DFT results

Task: estimate the DFT (r2SCAN) result for Sr2CoAl (space group R3m).
Answer: E_form 0.05 eV/atom

Q: What does DFT (PBEsol) give for LuMn6Se8 (space group Fm-3m) (remark: not the ground state)?
A: The near-Fermi-level density of states (DOS, window half-width ≈ 0.4 eV) is 0.894 states/eV per atom, the near-E_F spin polarization is -64.01 % and the maximum atom-resolved spin moment is 3.918 μ_B.

Task: estimate the BEEF-vdW result for Bi2SbS4 (space group Imma) (+1% strain applied along the [100] axis).
Answer: near-Fermi-level density of states (DOS, window half-width ≈ 0.4 eV) 0.348 states/eV per atom

Q: What does HSE06+BSE give for orthorhombic mercuric oxide (-0.8% strain applied along the [010] axis)?
A: The 50th-percentile optical transition energy is 5.475 eV.

Task: estimate the DFT (r2SCAN) result for rutile MoO2 (space group P42/mnm).
Answer: lattice constant a 4.638 Å, cell parameter along the c axis 3.195 Å, mass density 6.181 g/cm³ and average nearest-neighbour interatomic distance 2.000 Å
When it is measured, a = 4.847, c = 2.814 Å (diffraction). When MoO2 (P21/c) is measured, the density is 6470 kg/m³ (298 K).

Task: estimate the DFT (LDA) result for NaCl-type tin telluride (+1.5% uniaxial deformation along [111], cell otherwise fixed).
Answer: strain-induced change in total energy 1.498 meV atom⁻¹ and uniaxial stress σ (positive in tension) 0.988 GPa

Q: What does hybrid DFT (HSE06) give for silica (SiO2) (space group P6322) (-2.4% strain applied along the [0001] axis)?
A: The mean transverse normal strain is 0.834 %.

Task: estimate the DFT (PBEsol) result for Sc5SiS4 (space group I4/m).
Answer: average volume per atom 17.6 Å3/atom

Task: estimate the rev-vdW-DF2 result for SnZnSe2 (space group P63mc).
Answer: E_form -0.42 eV/atom

Task: estimate the hybrid DFT (HSE06) result for Cd2ZnSSe2 (space group Cmc21) (-1.2% strain applied along the [100] axis).
Answer: average volume per atom 25.6 Å3/atom

Task: estimate the DFT (r2SCAN) result for TaCo5Al4 (space group P4/mmm).
Answer: E_form -0.47 eV/atom

Q: What does DFT (r2SCAN) give for Sr3MnFeO7 (space group I4mm)?
A: The calculated VBM–CBM gap is 0.00 eV.

Q: What does DFT (r2SCAN) give for Nb4VC3 (space group P63/mmc)?
A: The E_form is -0.52 eV/atom.

Task: estimate the DFT (PBEsol) result for CuGe2SSe2 (space group P3m1).
Answer: E_form -0.20 eV/atom

Task: estimate the hybrid DFT (HSE06) result for Rb2PbTe2 (space group Ibam) ((001) in-plane biaxial strain of +1.5%).
Answer: longest Te bond length in the first coordination shell 3.158 Å and strain along the (001) plane normal -1.109 %

Task: estimate the hybrid DFT (HSE06) result for silicon pyrophosphate (SiP2O7) (space group P63/m).
Answer: calculated min. direct gap 8.258 eV

Q: What does DFT (LDA) give for In2AlAs2Sb (space group P-3m1)?
A: The near-Fermi-level density of states (DOS, window half-width ≈ 0.2 eV) is 0.471 states/eV per atom.

Q: What does MACE-MPA-0 (machine-learned potential) give for Pt2CuAl (space group P2/m)?
A: The E_form is -0.53 eV/atom.

Q: What does PBEsol+DMFT give for CrMg2AuN (space group P4/mmm) (remark: not the ground state)?
A: The largest local d moment surviving at long times in the paramagnet is 3.537 μ_B and the largest instantaneous d-electron local moment is 3.736 μ_B.

Q: What does DFT (PBEsol) give for HZO (HfZrO4) (space group I41/a) ((001) in-plane biaxial strain of -1%)?
A: The calculated VBM–CBM gap is 4.29 eV.

Q: What does optPBE-vdW give for Nb3GeO6 (space group P6322)?
A: The average volume per atom is 13.5 Å3/atom.

Q: What does DFT (LDA) give for L12 Fe3Ga (space group Pm-3m) (+1.5% uniaxial strain along [111])?
A: The magnetic moment is 1.62 μ_B/atom.

Q: What does DFT (r2SCAN) give for zinc-blende beryllium sulfide?
A: The average volume per atom is 14.5 Å3/atom.

Q: What does DFT (r2SCAN) give for CsNbS3 (space group Amm2) (remark: doubtful: it relaxed to a cell whose proportions differ from the given one's by over 8%)?
A: The calculated min. direct gap is 2.106 eV.